PBEsol predicts that delta-cesium lead iodide has a volume of 44 Å³ per atom. Experiment gives it a volume of 47.46 Å³/atom (295 K, diffraction).
PBEsol predicts that La2ScCoO6 in P4/mmm (at 3 GPa) has a density of states within about 0.2 eV of the Fermi level of 0.376 states/eV per atom, a spin polarisation near the Fermi level of -81.87 % and a largest spin moment on one atom of 1.103 μB.
PBE+D3(BJ) gives β-indium monoselenide (+1.6% biaxial strain in the (0001) plane, other dimensions held) a mean distance to the nearest neighbour of 2.678 Å, a shortest distance from Se to its first shell of neighbours of 2.678 Å and a longest distance from Se to its first shell of neighbours of 2.678 Å.
PBEsol gives K2TeOF4 in Cmcm a calculated smallest direct gap of 4.849 eV.
r2SCAN predicts that NbTaSc2O8 in P2, No. 3 has a lattice constant a of 4.821 Å, a lattice constant b of 5.700 Å, a lattice constant c of 5.114 Å, a density of 5.812 g/cm³, a mean distance to the nearest neighbour of 1.951 Å and a β of the conventional cell of 91.28 °.
PET-OMat-S (machine-learned potential) gives Hf2V4C5 in R-3m, No. 166 an elastic constant C44 of 121.6 GPa.
PBEsol gives Ga4AlAs5 in I-4m2 a calculated smallest direct gap of 0.391 eV. In the lab, Al0.2Ga0.8As (alloy, F-43m) shows a band gap of 1.7 eV (film, host layers of quantum well solar cell).
PBEsol gives Al2InP3 in P3m1, No. 156 a density of 3.290 g/cm³, a mean distance to the nearest neighbour of 2.390 Å, a lattice constant a of 3.962 Å, a lattice constant c of 9.717 Å and a mean distance from the P site to its 4 nearest neighbours of 2.429 Å.
r2SCAN predicts that ordered Ga0.75In0.25P in P3m1, No. 156 has a volume of 22 Å³ per atom.
PBE predicts that Hf2Zr3C5 in R-3m (+1% biaxial strain in the (10-10) plane) has a strain normal to the (10-10) plane of -0.503 %.
LDA predicts that Ta3Al3N8 in P-6, No. 174 (at 15 GPa) has a lattice constant a of 7.945 Å, a lattice constant c of 3.197 Å, a density of 6.991 g/cm³ and a mean distance to the nearest neighbour of 1.832 Å.
r2SCAN gives anti-CdCl2-type cesium oxide (-0.75% biaxial strain in the (0001) plane) a hole mass (harmonic mean over directions) of 2.403 m_e.
rVV10 predicts that MgSnS2 in P4/nmm has a mean electron mass of 0.54 electron masses.
SevenNet-0 (machine-learned potential) gives AlScB2N4 in P3m1, No. 156 a volume of 9 Å³ per atom.
PET-MAD-S 1.6 (machine-learned potential) gives VC in P63/mmc (started as wurtzite) a volume of 11 Å³ per atom. When VC (Fm-3m) is measured, the volume is 9.14 Å³/atom (diffraction).
PBE predicts that Ni4PtCo5 in P3m1, No. 156 has a density of states within about 0.2 eV of the Fermi level of 1.021 states/eV per atom, a spin polarisation near the Fermi level of -67.96 % and a largest spin moment on one atom of 1.819 μB.
HSE06@PBE predicts that AlGa4InAs6 in Cm, No. 8 has a calculated smallest direct gap of 1.149 eV.
PBEsol predicts that PtMoTi2Si4 in Pm, No. 6 (+2% biaxial strain in the (001) plane) has a volume of 14 Å³ per atom.
PBEsol predicts that pyrochlore Os2Bi2O7 (-0.75% biaxial strain in the (001) plane) has a volume of 12 Å³ per atom.
PBEsol gives ZnCdSeTe in P3m1, No. 156 a lattice constant a of 4.264 Å, a lattice constant c of 7.132 Å, a density of 5.684 g/cm³ and a mean distance to the nearest neighbour of 2.587 Å.
PBEsol gives tetragonal silver niobate a density of 6.938 g/cm³, a mean distance to the nearest neighbour of 2.082 Å, a lattice constant a of 5.494 Å, a lattice constant c of 3.945 Å and a shortest distance from Ag to another atom of 2.485 Å. Experiment gives it a = 5.582, c = 3.959 Å (tetragonal P4/mbm, 733 K). Experiment gives AgNbO3 (perovskite type) a density of 6.782 g/cm³ (X-ray cell volume).
r2SCAN predicts that cubic germanium telluride has a calculated smallest direct gap of 0.149 eV.
PBE+D3(BJ) gives Ca4PSbO in I4mm a mean electron mass of 0.23 electron masses.
PET-OMat-S (machine-learned potential) predicts that half-Heusler BiNiTm has an energy of formation of -0.6 eV per atom.